formula  symmetry  case  theory  result  measured
TiW2Al5  P4/mmm  +1% uniaxial strain along [110], other dimensions held  optB88-vdW  electronic density of states near the Fermi level (within about 0.2 eV) 0.642 states/eV per atom  -
Cu3SbS4  P-43m  -  GGA-PBEsol  mean atomic volume 19.0 Å3/atom  Cu3SbS4 (I-42m): volume 19.49 Å³/atom (diffraction)